NbBeB (P-6m2, #187) by r²SCAN → resistivity at 300 K of a square wire 8 nm wide in r2SCAN 54.9 μΩ cm
CdSb2S3I2 (C2/m, #12) by r2SCAN+rVV10 → magnetic moment 0.00 μB/atom
TlTeO2F (Cm) by r²SCAN → magnetic moment 0.00 μB/atom
KLaTiO4 (P4/nmm) by at 0 K, the Pockels tensor → largest clamped Pockels coefficient r 0.00 pm/V, largest clamped n³r over the permittivity along the field 0.00 pm/V, clamped n³r in the best direction 0.0 pm/V
In2Sn3I2 (P-4m2, #115) by HSE06 → calculated band gap 0.06 eV
RhBe2 (Cmcm) by PBEsol → formation energy -0.57 eV/atom
La3Al (Pm-3m, #221) by PBEsol with the coupling to phonons → Sommerfeld coefficient γ 33.50 mJ/(mol K²)
Co4BeGaSi2 (P4/mmm, #123) by r2SCAN, Reuss's bound at 300 K → Reuss bulk modulus at 300 K by r2SCAN 213.6 GPa
LuThP2 (P4/mmm) by r²SCAN → phonon-limited resistivity at 300 K along the best direction in r2SCAN 13.76 μΩ cm, ratio of the highest to the lowest resistivity by direction in r2SCAN 1.06, phonon-limited resistivity at 77 K by Ziman's formula in r2SCAN 2.10 μΩ cm, rise of the phonon-limited resistivity with temperature at 300 K in r2SCAN 0.37 % per K, Drude lifetime of the electrons at 300 K 15.6 fs, plasma energy in r2SCAN 4.72 eV
CaAuZn (Pnma) by r2SCAN+rVV10 → magnetic moment 0.00 μB/atom
ThAsS (P4/nmm, #129) by r²SCAN → plasma energy in r2SCAN 5.30 eV, resistivity at 300 K of a square wire 8 nm wide in r2SCAN 40.5 μΩ cm, phonon-limited resistivity at 77 K by Ziman's formula in r2SCAN 7.57 μΩ cm, rise of the phonon-limited resistivity with temperature at 300 K in r2SCAN 0.34 % per K, Drude lifetime of the electrons at 300 K in r2SCAN 4.9 fs, ratio of the highest to the lowest resistivity by direction 6.67
HoPd5Ge (P4/mmm) by PBEsol, quasi-harmonic to first order → mean linear thermal expansion at 300 K by PBEsol 11.7 10⁻⁶/K, mean linear thermal expansion from 300 to 1000 K by PBEsol 12.0 10⁻⁶/K, mean Grüneisen parameter at 300 K by PBEsol 2.17, thermal pressure coefficient at 300 K by PBEsol 5.27 MPa/K
RbZn(SO4)Cl (P21/c, #14) by HSE06 → calculated band gap 6.56 eV
RuIr3B (P3m1, #156) by PBEsol → formation energy -0.10 eV/atom
PbBr2 (P42/mnm, #136) by r²SCAN → calculated band gap 2.95 eV [observed: PbBr2 (Pnma): optical gap = 3.93 eV (8 K, two-photon excitation spectroscopy)]
ScNi (Pm-3m, #221) by r²SCAN → phonon-limited resistivity at 300 K along the best direction in r2SCAN 8.32 μΩ cm, ratio of the highest to the lowest resistivity by direction in r2SCAN 1, phonon-limited resistivity at 77 K by Ziman's formula in r2SCAN 1.43 μΩ cm, rise of the phonon-limited resistivity with temperature at 300 K in r2SCAN 0.36 % per K, Drude lifetime of the electrons at 300 K 13.5 fs, plasma energy in r2SCAN 6.60 eV
Pb2TiO4 (Imm2, #44) by r²SCAN → density 8.08 g/cm³, cohesive energy 5.20 eV/atom
Th2AlBi (Fm-3m, #225) by r²SCAN → calculated band gap 0.00 eV
ZrNCl (R-3m) by r2SCAN+D4 → density-of-states mass of the electrons 2.92 mₑ, electrons' least distance to the next band, among the states near their edge 1.10 eV, electron mass in the lightest direction 0.54 mₑ, electrons' distance to the next band at their edge 1.14 eV, density-of-states mass of the holes 1.12 mₑ, holes' least distance to the next band, among the states near their edge 1.45 eV
Hf3MoTc2Ge3 (Amm2, #38) by isotropic Eliashberg theory in r2SCAN → superconducting temperature by isotropic Eliashberg theory in r2SCAN 0.5 K
LiLa2N4(N3) (P-1, #2) by PBE → volume 15.5 Å³/atom
BaTlIn2Pb (I-4m2, #119) by r²SCAN → formation energy -0.43 eV/atom
CsV3O6(TeO3)2 (P63, #173) by r²SCAN → largest longitudinal piezoelectric stress coefficient 0.38 C/m², largest longitudinal piezoelectric strain coefficient 3.3 pC/N, largest longitudinal piezoelectric voltage coefficient 29.3 mV m/N, largest piezoelectric shear coefficient 4.2 pC/N, hydrostatic piezoelectric coefficient 9.0 pC/N, largest coupling of a longitudinal thickness vibration 1.8 %
PtSiS (Pca21, #29) by HSE06 → volume 16.1 Å³/atom